Computed values

SevenNet-0 (machine-learned potential) predicts that TiPtAu (I4mm, no. 107) has a bulk modulus K of 157 GPa.
SevenNet-l3i5 (machine-learned potential) predicts that Ta3As2 (P4/m, no. 83) has a bulk modulus K of 182 GPa.
r²SCAN predicts that Fe4IrCoSi2 (P-4m2, no. 115) has a bulk modulus K of 227 GPa.
PET-OMat-S (machine-learned potential) gives Al2SSe2 (Cc, no. 9) (at the lattice parameters of Ga2SSe2) a bulk modulus K of 25 GPa.
r²SCAN gives RbKNaP (P63mc) a bulk modulus K of 17 GPa.
GGA-PBEsol gives RuNiAl (P3m1, no. 156) a bulk modulus K of 193 GPa.
EAM (force field) predicts that AlW4Mo5 (P4/mmm, no. 123) has a bulk modulus K of 240 GPa.
SevenNet-0+D3(BJ) (machine-learned potential) gives Cs2BaZn2Se4 (C2/m, no. 12) a bulk modulus K of 20 GPa.
GGA-PBEsol predicts that ZnInPTe (R3m, no. 160) has a bulk modulus K of 59 GPa.
SevenNet-l3i5 (machine-learned potential) predicts that HfV2TiN2 (Pm, no. 6) (remark: doubtful: it relaxed to a cell whose proportions differ from the given one's by over 8%) has a bulk modulus K of 222 GPa.
r²SCAN gives Cd2SiO4 (I4/mmm) (on the lattice of Ca2SiO4) a bulk modulus K of 192 GPa. Measurements on Cd2SiO4 (Fddd) find a bulk modulus of 119.5 GPa (by diffraction, on a single crystal).
PET-OMat-S+D3(BJ) (machine-learned potential) predicts that In2SeS (Cm, no. 8) (remark: doubtful: it relaxed to a cell whose proportions differ from the given one's by over 8%) has a bulk modulus K of 35 GPa.
SevenNet-l3i5 (machine-learned potential) gives Mn2CoFe3 (Cmmm, no. 65) a bulk modulus K of 300 GPa.
EAM (force field) gives FeCo9Ni2 (P3m1, no. 156) a bulk modulus K of 177 GPa.
PET-OMat-S (machine-learned potential) gives LuC2 (C2/c, no. 15) (at the lattice parameters of GdC2) a bulk modulus K of 45 GPa.
MACE-MPA-0 (machine-learned potential) predicts that Ca2TiSnPN3 (Pm, no. 6) has a bulk modulus K of 93 GPa.
PET-OMat-S (machine-learned potential) predicts that NbPd2CoSi4 (Pm, no. 6) has a bulk modulus K of 140 GPa.
r²SCAN gives AgCo4Ni3 (P3m1) a bulk modulus K of 189 GPa.
HSE predicts that V4Fe2NiPtSn4 (I-4, no. 82) has a bulk modulus K of 168 GPa.
r²SCAN gives Ni2CuSn4 (R-3m, no. 166) a bulk modulus K of 100 GPa.
PET-MAD-S 1.6 (machine-learned potential) gives ZrTaSiSn (P3m1, no. 156) a bulk modulus K of 121 GPa.
MACE-MPA-0 (machine-learned potential) predicts that ErNiO2 (R-3m, no. 166) (remark: not the ground state) has a bulk modulus K of 107 GPa.
GGA-PBEsol predicts that Nb11W (Cmmm) has a bulk modulus K of 191 GPa.
PET-OMat-S (machine-learned potential) gives BaYFeNiO5 (P4mm) a bulk modulus K of 129 GPa.
BLYP predicts that CdInSbS (R3m, no. 160) has a bulk modulus K of 39 GPa.
r²SCAN gives ZrFe2Sn (Fm-3m, no. 225) a bulk modulus K of 187 GPa.
r²SCAN gives TaCoNiAl (F-43m, no. 216) (remark: doubtful: a missing or small moment may come from starting with too little spin, or none) a bulk modulus K of 219 GPa.
GGA-PBEsol gives RbAsF4 (C2, no. 5) a bulk modulus K of 16 GPa.
PET-MAD-S 1.6 (machine-learned potential) gives Sr2SH2 (I4/mmm, no. 139) a bulk modulus K of 49 GPa.
r²SCAN gives CsAuHgSe2 (Cmme, no. 67) a bulk modulus K of 18 GPa.
HSE predicts that LaGeNbO6 (P-31c, no. 163) has a bulk modulus K of 155 GPa.
r2SCAN+D3(BJ) predicts that TaSe2 (R3m, no. 160) (under 6 GPa) has a bulk modulus K of 87 GPa. Experiment gives TaSe2 (phase not stated) at ambient pressure a bulk modulus of 44 GPa.